First-principles data

## HfGeSn2O8 (Pmm2, #25)
r2SCAN+rVV10 results
computed band gap: 1.52 eV

## VFe2Co (P4/mmm, #123), -0.75% strain applied along the [100] axis
rev-vdW-DF2 results
remark: doubtful
density of states within about 0.2 eV of the Fermi level: 1.034 states/eV per atom
mean Fermi velocity: 2.167 10⁵ m/s
spin polarisation near the Fermi level: -67.42 %
largest spin moment on one atom: 1.698 μB

## ordered ZnSe0.25S0.75 (P-43m, #215)
PET-OMat-S (machine-learned potential) results
bulk modulus: 66 GPa

## ZnGeBr6, nanosheet
DFT (r2SCAN) results
mean distance to the nearest neighbour: 2.512 Å
height between the outermost atoms: 2.915 Å
lattice constant a: 6.483 Å
mean distance from the Zn site to its 6 nearest neighbours: 2.608 Å

## HfAg (P4/nmm, #129)
DFT (r2SCAN) results
lowest optical phonon at the zone centre (negative if imaginary): 118.1 cm⁻¹

## ordered SnSe0.5Te0.5 (R-3m, #166)
DFT-PBE results
volume: 30.7 Å³/atom

## HfNbO4 (P-4m2, #115)
SevenNet-0 (machine-learned potential) results
lowest optical phonon at the zone centre (negative if imaginary): 75.04 cm⁻¹

## TaWN2 (P-6)
DFT (LDA) results
density of states within about 0.4 eV of the Fermi level: 0.475 states/eV per atom

## ScGe2SbTe5 (P3m1), -3% biaxial strain in the (0001) plane
GLLB-SC results
computed band gap: 0.39 eV

## Zn2SSe (P3m1), P3m1 order with 25% unlike pairs
Stillinger-Weber (force field) results
energy relative to the P63mc order: -2.197 meV/atom

## α-Ti (P63/mmc), -1% biaxial strain in the (0001) plane
DFT-PBEsol results
volume: 16.5 Å³/atom
measured: unstrained Ti (P63/mmc): volume 17.66 Å³/atom (diffraction)

## Ni2GeSi (Pmm2), +1.6% uniaxial strain along [100]
DFT (LDA) results
volume: 11.7 Å³/atom